Calculated properties

r2SCAN+rVV10 run on Mg3HgTe4 (space group #215), (100) face finished: surface energy γ = 0.55 J m⁻²
r2SCAN+rVV10 run on Rb2Na2Bi2Si2O7(CO3)2 (space group #5) finished: net spin moment = 0.00 μB per atom
HSE06 run on Lu15IrO24 (space group #148) finished: computed VBM–CBM gap = 3.55 eV
r2SCAN run on CsRb3Y4Ti6O20 (space group #1) finished: net spin moment = 0.00 μB per atom
r2SCAN run on Sc5Ta3N10 (space group #12), (151) face finished: ionization potential (IP) = 4.37 eV
r2SCAN run on Hf4BN3 (space group #221) finished: D_calc = 13.15 g/cm3, decomposition energy (negative if stable) = 0 meV/atom, cohesive energy of the solid = 7.42 eV per atom, N(EF) = 0.26 per eV per atom
r2SCAN run on Mn3Os2Si (space group #71), (010) face, slab: large finished: N adsorption energy (r2SCAN) = -1.22 eV, O adsorption energy (r2SCAN) = -0.45 eV, r²SCAN adsorption energy difference ΔE_N* − ΔE_O* = -0.77 eV
the study of a defect in HSE06 (with r2SCAN's lattice and size correction) run on CdBeSi2N4 (space group #82), substitutional phosphorus impurity at the silicon site finished: HSE06 phosphorus donor ionization energy = 0.42 eV, acceptor transition level of the defect above the valence band maximum (HSE06) = 3.98 eV, HSE06-calculated depth ΔE of the deepest defect level from the closer of Ec and Ev = 0.42 eV
r2SCAN run on Ag2ZnF4 (space group #61) finished: mean specific surface energy of the Wulff polyhedron = 0.42 J m⁻², equilibrium morphology flatness = 1.01, elongation of the Wulff polyhedron = 1.15, particle sphericity from the Wulff construction = 0.90, energy of formation for a particle 5 nanometres in size = -1.712 eV per atom
r2SCAN+rVV10 run on Ti2VW (space group Fm-3m) finished: net spin moment = 0.74 μB per atom
r2SCAN+rVV10 run on SrCu2Te2 (space group #62) finished: D_calc = 6.47 g/cm3, decomposition energy (negative if stable) = 59 meV/atom, cohesive energy of the solid = 3.84 eV per atom
HSE06 run on Cu7MgMo3O16(SO4) (space group #6) (remark: the magnetic order is undecided) finished: net spin moment = 0.03 μB per atom
r2SCAN+rVV10 run on CaLaMgFeO6 (space group #7) finished: formation energy from the elements = -2.79 eV per atom
HSE06 run on BiNb3O10 (space group #2) finished: computed VBM–CBM gap = 1.99 eV
r2SCAN run on Ag4GaTa3O12 (space group #148) finished: largest atom-resolved magnetic moment = 0.32 μ_B, saturation magnetic polarisation Js = 0.10 T, magnitude of the spin polarisation P at the Fermi energy = 100 %, energy gain of the FM state over the most stable alternative spin configuration = 5 meV per magnetic atom
r2SCAN run on La2TiWO7Cl2 (space group P42/m) finished: D_calc = 5.37 g/cm3, decomposition energy (negative if stable) = 126 meV/atom, cohesive energy of the solid = 6.34 eV per atom
an estimate of Ce³⁺'s light (PBEsol ΔSCF and a learned potential's force constants) run on NaAcSe2 (space group #166) finished: estimated Stokes shift for trivalent cerium = 0.19 eV, estimated PL linewidth of each Ce(III) doublet component at T = 300 K = 167 meV
r2SCAN run on LaAgAlTaO6 (space group #129) finished: self-trapped hole (STH) binding energy = 1.27 eV, self-trapped hole level depth = 1.93 eV
r2SCAN run on KAg3GaTa3O12 (space group #11) finished: largest atom-resolved magnetic moment = 0.40 μ_B, saturation magnetic polarisation Js = 0.10 T, magnitude of the spin polarisation P at the Fermi energy = 100 %, energy gain of the FM state over the most stable alternative spin configuration = 5 meV per magnetic atom
r2SCAN run on Ru2PtSn6 (space group #164) finished: net spin moment = 0.00 μB per atom
r2SCAN+rVV10 run on Np2Te3 (neptunium sesquitelluride) (space group #62) finished: volume per atom = 31.9 Å^3/atom
r2SCAN run on Hf3Ru2Pb2 (space group #139) finished: computed VBM–CBM gap = 0.00 eV
r2SCAN run on Pd2Bi3 (space group #194) finished: G-modulus = 18 GPa, tensile modulus = 51 GPa
r2SCAN+rVV10 run on BaSnO (space group #129) finished: formation energy from the elements = -1.71 eV per atom
r2SCAN run on NbVO5 (space group Pnma) finished: volume per atom = 16.5 Å^3/atom
r2SCAN run on Mg13Cu15Be5 (space group #8), (001) face finished: surface energy γ = 0.99 J m⁻²
r2SCAN run on ReIr7 (space group #225) finished: volume per atom = 14.2 Å^3/atom
r2SCAN run on BaLu2Te4 (space group Pnma) finished: G-modulus = 25 GPa, tensile modulus = 62 GPa
r2SCAN+rVV10 run on CsPt4Cd2In5 (space group #129) finished: volume per atom = 23.4 Å^3/atom
r2SCAN run on Zn7MnV16O48 (space group #12) finished: D_calc = 4.34 g/cm3, decomposition energy (negative if stable) = 6 meV/atom, cohesive energy of the solid = 5.47 eV per atom
r2SCAN+rVV10 run on K2Ca7 (space group #63) finished: volume per atom = 50.0 Å^3/atom
r2SCAN run on Zn23N16 (space group P1), (001) surface finished: surface energy γ = 1.05 J m⁻²